First-principles data

- chalcopyrite MgSiN₂: PW91 shear modulus (Hill average) 94.17 GPa, Young's modulus (Hill average) 238.0 GPa, elastic constant C11 299.5 GPa, elastic constant C12 89.29 GPa, elastic constant C13 143.7 GPa; vs measured: MgSiN2 (Pna21): shear modulus 113 GPa (powder), Young's modulus 281 GPa (ceramic)